Computed values

Crystal	Space group	Case	Theory	Remark	Result	measured
Sr4ZnIn	P4/mmm	-	DFT-r2SCAN	-	lattice parameter a 4.011 Å; c-axis lattice parameter 14.57 Å	-
Hf4PtCu	P2/m, #10	-	DFT-r2SCAN	-	lattice parameter a 4.523 Å; lattice parameter b 4.532 Å; c-axis lattice parameter 5.973 Å; ρ_calc 14.25 g cm⁻³; average nearest-neighbor distance ⟨d_NN⟩ 2.846 Å; mean Hf–neighbor distance (13 nearest neighbors) 3.071 Å	-
glaserite-type Rb3NaRu2O8	-	-	DFT-r2SCAN	-	lattice parameter a 6.053 Å; c-axis lattice parameter 7.912 Å	-
TiNbSe	P4/nmm, #129	substitutional P impurity at the Se site (PSe), 1 out of 8	r²SCAN+D3(BJ)	-	lattice parameter a 3.348 Å; c-axis lattice parameter 9.641 Å; mean dopant–neighbour distance over the 5 closest atoms 2.496 Å; atomic volume change ΔΩ/Ω_0 -1.513 %	-
TaMo3Ge4Si4	Pm, #6	substitutional Ga impurity at the Si site (GaSi) (next to 3 Ge, 3 Mo, 2 Si and 1 Ta), with 6.25% gallium	DFT-r2SCAN	-	lattice parameter a 6.257 Å; lattice parameter b 3.386 Å; c-axis lattice parameter 8.616 Å; mean dopant–neighbour distance over the 9 closest atoms 2.639 Å; atomic volume change ΔΩ/Ω_0 0.372 %	-
Sc4Ir2Pt	R-3m, #166	-	DFT-r2SCAN	-	lattice parameter a 4.544 Å; c-axis lattice parameter 22.18 Å; ρ_calc 9.537 g cm⁻³; average nearest-neighbor distance ⟨d_NN⟩ 2.746 Å; minimum nearest-neighbour distance 2.731 Å	-
Nb3Mn8In	P3m1, #156	-	DFT-PBEsol	-	lattice parameter a 4.749 Å; c-axis lattice parameter 7.856 Å	-
NiSiP2	P-4m2, #115	-	DFT-r2SCAN	-	lattice parameter a 3.479 Å; c-axis lattice parameter 5.515 Å	-
IrRhZnGa	F-43m	-	DFT-r2SCAN	-	lattice parameter a 5.997 Å	-
LaCuS2	Pnma, #62	-	DFT-HSE06	-	lattice parameter a 14.40 Å; lattice parameter b 4.146 Å; c-axis lattice parameter 6.331 Å; ρ_calc 4.684 g cm⁻³; average nearest-neighbor distance ⟨d_NN⟩ 2.452 Å; minimum nearest-neighbour distance 2.318 Å	LaCuS2 (monoclinic, P21/c): density 5.3 g/cm³ (single crystal, X-ray density)
NbMo3S7Se	Pm, #6	-	r²SCAN+D3(BJ)	-	lattice parameter a 5.600 Å; lattice parameter b 3.232 Å; c-axis lattice parameter 12.28 Å	-
NbRu3Co2Al4	P4mm, #99	-	DFT-r2SCAN	-	lattice parameter a 3.007 Å; c-axis lattice parameter 14.58 Å	-
Zr2Pd9Al	P4/mmm, #123	substitutional Ta impurity at the Zr site (TaZr), 1 out of 4	DFT-r2SCAN	-	lattice parameter a 3.955 Å; c-axis lattice parameter 11.78 Å; mean dopant–neighbour distance over the 12 closest atoms 2.777 Å; atomic volume change ΔΩ/Ω_0 -0.952 %	-
Pd2NiSn4	R-3m, #166	-	DFT-r2SCAN	-	lattice parameter a 4.211 Å; c-axis lattice parameter 27.65 Å	-
SrMg2InGe	I4mm	-	DFT-r2SCAN	-	lattice parameter a 4.578 Å; c-axis lattice parameter 12.16 Å	-
RuIr3	P4/mmm, #123	substitutional Cu impurity at the Ir site (CuIr) (next to 8 Ir and 4 Ru), 1 out of 24	DFT-r2SCAN	-	lattice parameter a 2.702 Å; c-axis lattice parameter 7.655 Å; mean dopant–neighbour distance over the 12 closest atoms 2.708 Å; atomic volume change ΔΩ/Ω_0 -0.390 %	-
Ba3Si6N2O12	P-3, #147	-	DFT-HSE06	-	lattice parameter a 7.527 Å; c-axis lattice parameter 6.519 Å	a = 7.522, c = 6.468 Å (X-ray diffraction)
rock-salt scandium mononitride	Fm-3m, #225	substitutional Mo impurity at the Sc site (MoSc), 1 out of 16	DFT-r2SCAN	-	lattice parameter a 4.475 Å; mean dopant–neighbour distance over the 6 closest atoms 2.180 Å; atomic volume change ΔΩ/Ω_0 -1.536 %	-
orthorhombic perovskite YGaO3	-	substitutional Sr impurity at the Y site (SrY), 1 out of 8	DFT-r2SCAN	-	lattice parameter a 5.542 Å; lattice parameter b 7.573 Å; c-axis lattice parameter 5.286 Å; mean dopant–neighbour distance over the 8 closest atoms 2.562 Å; atomic volume change ΔΩ/Ω_0 1.058 %	-
MnFe2Sn	R-3m, #166	-	DFT-PBEsol	doubtful	lattice parameter a 4.165 Å; c-axis lattice parameter 10.16 Å	-
GeSi7	Cm, #8	substitutional Mg impurity at the Si site (MgSi) (site 3 of 7), with 14.3% magnesium	DFT-r2SCAN	-	lattice parameter a 13.65 Å; lattice parameter b 3.836 Å; c-axis lattice parameter 6.756 Å; mean dopant–neighbour distance over the 4 closest atoms 2.662 Å; atomic volume change ΔΩ/Ω_0 7.447 %	-
Li2TlMnBr6	P-1, #2	-	DFT-r2SCAN	-	lattice parameter a 6.584 Å; lattice parameter b 6.635 Å; c-axis lattice parameter 8.460 Å	-
HgZnSSe	P2221	-	DFT-HSE06	-	lattice parameter a 5.777 Å; lattice parameter b 5.852 Å; c-axis lattice parameter 5.777 Å; ρ_calc 6.410 g cm⁻³; average nearest-neighbor distance ⟨d_NN⟩ 2.452 Å; minimum nearest-neighbour distance 2.371 Å	-
Sr2NiCu	R3m, #160	-	DFT-r2SCAN	-	lattice parameter a 4.190 Å; c-axis lattice parameter 23.62 Å	-